First-principles data

| Compound | Symmetry | Case | Method | Remark | Result | expt. |
|---|---|---|---|---|---|---|
| rhombohedral Co3Pd2Ni2 | R3m, rhombohedral | biaxially strained by -1.6% in the (0001) plane | PET-OMat-S (machine-learned potential) | - | volume 12.0 Å³ per atom | - |
| tetragonal SrCo2As2 | I4/mmm, tetragonal | - | DFT (PBEsol) | - | density of states within about 0.2 eV of the Fermi level 0.734 states/eV per atom; spin polarisation near the Fermi level 30.61 %; largest spin moment on one atom 0.391 μB | - |
| CdZnSnO4 | Pmc21 | - | CHGNet 0.3.0 (machine-learned potential) | - | lowest optical phonon at the zone centre (negative if imaginary) 27.71 cm⁻¹ | - |
| rhombohedral Y3AlN4 | R-3m, rhombohedral | - | DFT (LDA) | - | shear modulus (Hill average) 106.8 GPa; Young's modulus (Hill average) 270.4 GPa; elastic constant C11 330.0 GPa; elastic constant C12 138.0 GPa; elastic constant C13 103.8 GPa | - |
| trigonal WMo2S6 | P3m1, trigonal | uniaxial [11-20] strain of +1% | PBE0@PBE | - | theoretical band gap 1.96 eV | - |
| orthorhombic Ga3AlP2As2 | Amm2, orthorhombic | uniaxial [010] strain of -1.2% | DFT (r2SCAN) | doubtful: it includes the strain energy of another functional's geometry | energy relative to the unstrained cell -0.323 meV/atom | - |
| hexagonal CrTaS4 | P-6m2, hexagonal | - | rev-vdW-DF2 | doubtful: a missing or small moment may come from starting with too little spin, or none | density of states within about 0.2 eV of the Fermi level 0.432 states/eV per atom | - |
| monoclinic In2AlP2As | Cm, monoclinic | uniaxial [010] strain of -1% | DFT (PBEsol) | - | energy relative to the unstrained cell 0.732 meV/atom; uniaxial stress, positive in tension -0.947 GPa | - |
| trigonal SnGe3 | P3m1, trigonal | - | DFT (LDA) | - | volume 25.0 Å³ per atom | - |
| MoTe2 | - | freestanding sheet, -2% in-plane uniaxial strain perpendicular to the shortest lattice vector | DFT (PBE) | - | energy relative to the unstrained cell 4.094 meV/atom; uniaxial stress, positive in tension -1.823 N/m | - |
| Bi | P4/nmm | at 0.5 GPa | DFT (PBEsol) | - | change in volume -1.048 % | - |
| rhombohedral CuFeSe2 | R-3m, rhombohedral | initially C2/m | PET-OMat-S (machine-learned potential) | - | formation energy -0.02 eV per atom | - |
| rutile-type RuO2 | - | - | DFT (r2SCAN) | - | volume 10.4 Å³ per atom | volume = 10.45 Å³/atom (diffraction) |
| orthorhombic In4AlP2Sb3 | Imm2, orthorhombic | biaxially strained by -0.5% in the (001) plane | DFT (PBEsol) | - | energy relative to the unstrained cell 0.341 meV/atom; mean in-plane stress, positive in tension -0.365 GPa | - |
| TaN | P63/mmc | - | DFT (LDA) | - | density of states within about 0.2 eV of the Fermi level 0.254 states/eV per atom | - |
| tetragonal Zr3Ti2O10 | I4/mmm, tetragonal | under 1.5 GPa pressure | DFT (PBE) | - | lattice constant a 3.537 Å; lattice constant c 25.03 Å; density 5.612 g/cm³; mean distance to the nearest neighbour 2.154 Å | - |
| rhombohedral InAlSb2 | R3m, rhombohedral | biaxially strained by +1.5% in the (0001) plane | DFT (PBEsol) | - | strain normal to the (0001) plane -0.871 % | - |
| monoclinic ZnNSe3 | C2/m, monoclinic | under 1.5 GPa pressure | PBE+D3(BJ) | - | volume 18.8 Å³ per atom | - |
| chalcopyrite ZnSiP2 | I-42d | on the lattice of ZnGeP2 | DFT (PBEsol) | doubtful | electron effective mass 0.32 electron masses | unstrained ZnSiP2 (I-42d): electron mass = 0.11 m_e (300 K, Hall effect) |
| HfZrNb2N4 | Pmm2 | - | PET-MAD-S 1.6 (machine-learned potential) | - | volume 11.2 Å³ per atom | - |
| Mo2N | P-31m | - | DFT (PBEsol) | - | formation energy -0.45 eV per atom | Mo2N (I41/amd): formation enthalpy = -69.61 kJ/mol (powder, 298 K, combustion calorimetry) |
| monoclinic LaYCo4Cu4As4 | Pm, monoclinic | - | DFT (PBEsol) | - | volume 14.4 Å³ per atom | - |
| orthorhombic In3GaP4 | Pmm2, orthorhombic | - | DFT (PBEsol) | - | bulk modulus 70 GPa | - |
| tetragonal Sr2ZrSnO6 | I4/m, tetragonal | uniaxially strained by +1.6% along [001], zero transverse strain | DFT (PBEsol) | - | static dielectric constant 27.5 | - |